DFT results

At the DFT (r2SCAN) level, LiPd6As [P4/mmm] shows a volume of 14.7 Å³/atom.

At the DFT (r2SCAN) level, CrB-type tantalum monoboride shows a volume of 11.2 Å³/atom. Measurements on it find a volume of 11.21 Å³/atom (diffraction).

At the DFT (r2SCAN) level, CsMn$_2$P$_2$ (cesium manganese phosphide) [I4/mmm] shows a volume of 24.4 Å³/atom. In experiments on it, the volume is 23.87 Å³/atom (diffraction).

According to r²SCAN+rVV10, Ge3TeS2 [C2/m] has a volume of 24.1 Å³/atom.

At the r²SCAN+U level, Mn$_{13}$Fe$_{11}$O$_{32}$ (manganese iron oxide) [P$\bar{1}$] shows a volume of 11.1 Å³/atom.

According to r²SCANh, antiperovskite Ca3SnO [Pm-3m] has a volume of 22.4 Å³/atom. Measurements on Ca3SnO (Pm-3m) find a volume of 22.59 Å³/atom (diffraction).

According to DFT (r2SCAN), Bi$_5$O$_2$S$_5$ [C2/m] has a volume of 23.0 Å³/atom.

At the HSE06+D3 level, ErBiCl6 [C2] shows a volume of 29.4 Å³/atom.

According to hybrid DFT (HSE06), Ga$_2$Al$_4$O$_9$ (gallium aluminum oxide) [P$\bar{3}$c1] has a volume of 8.8 Å³/atom.

According to r²SCAN+rVV10, Ag$_2$CdGeTeSe$_3$ [P1] has a volume of 27.0 Å³/atom.

At the r²SCANh level, La12Ag3MgGaGe3S28 [P3] (no spin) shows a volume of 23.1 Å³/atom.

At the r²SCAN+rVV10 level, TlNiS (thallium nickel sulfide) [P2$_1$/c] shows a volume of 20.6 Å³/atom.

At the r²SCAN+U+rVV10 level, CrO$_2$ (chromium dioxide) [Pnma] shows a volume of 10.2 Å³/atom. When CrO2 (P42/mnm) is measured, the volume is 9.50 Å³/atom (diffraction).

According to r²SCAN+rVV10, intermetallic Rh$_2$AgZn$_3$ [Cmmm] has a volume of 13.7 Å³/atom.

According to r²SCAN+U, Ca$_3$InV$_4$(PO$_4$)$_8$ [Cm] has a volume of 11.8 Å³/atom.

According to DFT (r2SCAN), Sr$_2$B$_2$O$_5$ (strontium pyroborate) [P2$_1$/c] has a volume of 13.7 Å³/atom. Measurements on Sr2B2O5 (P21/c) find a volume of 13.56 Å³/atom (diffraction).

At the hybrid DFT (HSE06) level, Mg$_2$CdSeS$_2$ [Cmc2$_1$] shows a volume of 24.7 Å³/atom.

According to DFT (r2SCAN), HfTa$_4$C$_5$ (tetratantalum hafnium pentacarbide) [I4/m] has a volume of 11.3 Å³/atom.

According to DFT (r2SCAN), ZnCrO4 [Cmcm] has a volume of 11.9 Å³/atom.

At the DFT (r2SCAN) level, KCdAs [P4/nmm] shows a volume of 27.6 Å³/atom.

According to DFT (r2SCAN), Ti$_{15}$VN$_{16}$ (titanium vanadium nitride) [Im$\bar{3}$m] has a volume of 9.4 Å³/atom.

At the r²SCAN+rVV10 level, Hg$_2$CdSe$_3$ (mercury cadmium selenide) [Imm2] shows a volume of 28.8 Å³/atom.

At the r²SCAN+U level, TiW$_7$Si$_{16}$O$_{48}$ [C2] shows a volume of 12.2 Å³/atom.

According to DFT (PBEsol), intermetallic Y$_2$GaSn [P2$_1$/m] has a volume of 24.9 Å³/atom.